Simulation summary

CrHf4C5 [#87] was studied in r²SCAN, where its ρ equals 11.50 g/cm^3, its energy relative to competing phases equals 116 meV/atom, its cohesive energy equals 7.45 eV/atom and its total DOS at the Fermi energy equals 0.32 per eV per atom.
MoSr2BaSe6 [#1] was studied in r²SCAN, where its ρ equals 5.01 g/cm^3, its energy relative to competing phases equals 88 meV/atom and its cohesive energy equals 4.22 eV/atom.
Within r²SCAN, WZn3PrN5 [#33] (remark: 4f levels left out) is found to have a computed direct band gap of 2.17 eV.
MoHfO4 [#14] was studied in r2SCAN+U, where its formation enthalpy equals -2.93 eV/atom.
YZr2Te3 [P-6m2] was studied in r2SCAN+rVV10, where its ρ equals 7.07 g/cm^3, its energy relative to competing phases equals 55 meV/atom, its cohesive energy equals 5.18 eV/atom and its total DOS at the Fermi energy equals 0.38 per eV per atom.
Within r2SCAN+U, GeV2O5 [Fddd] is found to have a formation enthalpy of -2.27 eV/atom.
The (01-12) surface of MnLiF3 [#161] was studied in r2SCAN+U (remark: may be polar), where its surface energy γ equals 0.80 J m⁻².
rock-salt zinc monoxide [#225] was studied in r²SCAN, where its computed direct band gap equals 3.01 eV. Measurements on ZnO (P63mc) find a band gap of 3.4 eV.